First-principles data

Calculations on BrGe2PZr2 (space group P4mm, tetragonal) with PET-MAD-S 1.6 (machine-learned potential) yield a bulk modulus B0 of 102 GPa.
Calculations on FeSb2 (space group Pnnm, orthorhombic) (-1.5% biaxial strain in the (010) plane) with DFT-PBEsol yield a longest Sb bond length in the first coordination shell of 2.529 Å and an out-of-plane strain normal to (010) of 0.600 %.
With PET-OMat-S (machine-learned potential), we obtain for rock-salt HgS (space group Fm-3m) a Hill-averaged shear modulus GH of 21.66 GPa, a modulus of elasticity (Hill average) of 58.05 GPa, a ΔE relative to P63mc (form 1) of 164.6 meV per atom, an isotropic Poisson ratio (VRH) of 0.340, an aggregate compressional wave velocity VP of 3.170 km/s and a transverse acoustic velocity vT in polycrystalline form of 1.560 km/s. As measured, HgS (cinnabar, P3121) has a longitudinal speed of sound of 2.4 km/s and a transverse speed of sound of 1.27 km/s.
Calculations on ordered Zr0.5Ti0.5O2 (space group I-4m2, tetragonal) (-3% biaxial strain in the (001) plane, other dimensions held) with MACE-MPA-0+D3(BJ) (machine-learned potential) (remark: without LO-TO splitting) yield a highest-frequency Γ mode without LO–TO splitting of 724 1/cm. In the lab, unstrained Zr0.5Ti0.5O2 (alloy, Pbcn) shows a highest zone-centre phonon of 799 cm⁻¹ (Raman spectroscopy).
With DFT (LDA), we obtain for BiGaO2Te (space group I4mm, tetragonal) (on the lattice of BiInO2Te) a calculated E_gap of 0.00 eV.
With DFT-HSE06, we obtain for InN a calculated E_gap of 0.73 eV. Experimentally, it has a band gap of 0.7 eV (300 K, direct).
With CHGNet 0.3.0 (machine-learned potential), we obtain for Ga2AlP2Sb (space group Imm2) (-2.25% biaxial strain in the (001) plane) an atomic volume of 22.9 Å3/atom.
Calculations on O6SnSr2Ti (space group P4/mmm, tetragonal) (on the lattice of Ba2TiSnO6) with DFT-PBEsol (remark: doubtful) yield a hole conductivity effective mass (directional harmonic mean) of 1.113 m_0.
Calculations on SnSi3C2Ge2 (space group Pm) with SevenNet-0 (machine-learned potential) (remark: without LO-TO splitting) yield a highest-frequency Γ mode without LO–TO splitting of 696 1/cm.
Calculations on rutile HfO2 (space group P42/mnm) (+1.6% biaxial strain in the (001) plane, other dimensions held) with DFT-PBEsol (remark: without LO-TO splitting) yield a highest-frequency Γ mode without LO–TO splitting of 759 1/cm. When unstrained HfO2 (P21/c) is measured, the highest zone-centre phonon is 773 cm⁻¹ (Raman scattering).
Calculations on CCoO2Sr (space group P4/mmm, tetragonal) with PET-OMat-S (machine-learned potential) yield a Hill-averaged shear modulus GH of 37.18 GPa, a modulus of elasticity (Hill average) of 101.5 GPa, a c11 of 191.1 GPa, a c12 of 109.3 GPa, a c13 of 36.81 GPa and a c33 of 400.0 GPa.
Calculations on OSeTh (space group P4/nmm, tetragonal) with DFT-PBEsol yield a softest optical mode frequency at q = 0 (negative if unstable) of 91.17 1/cm.
With PET-OMat-S (machine-learned potential), we obtain for ZrN (space group Fm-3m) (on the lattice of TiN) an aggregate compressional wave velocity VP of 9.747 km/s, a transverse acoustic velocity vT in polycrystalline form of 4.309 km/s and a ΘD (elastic) of 680.8 K. Measurements on unstrained ZrN (B1, Fm-3m) find a Debye temperature of 515 K (calorimetric, computed per mole of metal atoms, not per mole of all atoms, low-temperature specific heat).
Calculations on ordered Sn0.125Ge0.875 (space group P-43m, cubic) with DFT-PBEsol yield a N(E) within ~0.2 eV of EF of 0.040 states/eV per atom.
With DFT-r2SCAN, we obtain for an isolated sheet of Cl2Co (+2% uniaxial strain in its plane, at right angles to a shortest lattice vector) a net spin moment of 1.00 Bohr magnetons per atom.
With PET-OMat-S (machine-learned potential), we obtain for Al3As2In2Sb3 (space group Cm, monoclinic) an atomic volume of 29.5 Å3/atom.
With AM05, we obtain for Ag5Ca (space group P6/mmm, hexagonal) a softest optical mode frequency at q = 0 (negative if unstable) of 37.72 1/cm.
With HSE06@PBE, we obtain for BrPSi (space group Ima2, orthorhombic) a calculated direct band gap of 1.946 eV.
Calculations on MnO3Sb (space group C2/c, monoclinic) (spins ferromagnetic) with PBEsol+U yield an atomic volume of 12.3 Å3/atom.
With DFT-PBE, we obtain for zinc-blende SZn an energy per atom referenced to the P63mc structure of 0.04 meV per atom.
Calculations on MoSTe (space group R3m) with optB88-vdW yield an atomic volume of 22.3 Å3/atom.
With DFT-PBEsol, we obtain for ClCu6HS2 (space group C2, monoclinic) (remark: doubtful) an average electron effective mass of 0.35 m_0.
Calculations on Ti2HfCN2 (space group C2/c) with DFT-PBEsol yield a calculated E_gap of 0.00 eV.
With DFT (LDA), we obtain for HfS8VZr2 (space group P3m1, trigonal) a maximum spin magnetic moment on a single atom of 1.169 μ_B.
With DFT-PBEsol, we obtain for ScMo2Cr (space group P2/m) (+2% biaxial strain in the (100) plane) an atomic volume of 15.5 Å3/atom.
Calculations on B6Ce (space group Pm-3m, cubic) with DFT-r2SCAN yield an atomic volume of 9.9 Å3/atom. As measured, it has a volume of 10.16 Å³/atom (338 K, diffraction).
With DFT-PBEsol, we obtain for Au2GaGd2P (space group P-6m2, hexagonal) (at 6 GPa) a net spin moment of 2.37 Bohr magnetons per atom.
Calculations on Mg5O6Zn (space group C2/m, monoclinic) (+1.2% biaxial strain in the (001) plane) with PET-OMAD-S (machine-learned potential) yield an atomic volume of 9.6 Å3/atom.
With DFT-HSE06, we obtain for ZnHgSTe (space group Pmm2) a calculated E_gap of 0.62 eV.
Calculations on Ba2ZrTiO6 (space group P4/mmm) with rSCAN yield a calculated direct band gap of 2.403 eV.
With DFT-PBE, we obtain for HfN5Nb2Ta2 (space group I4mm, tetragonal) (-0.75% biaxial strain in the (001) plane) a mean in-plane stress σ∥ (positive = tensile) of -6.029 GPa.
With AM05, we obtain for As4Mg3Ni3 (space group P-43m, cubic) (remark: doubtful) a N(E) within ~0.2 eV of EF of 0.515 states/eV per atom.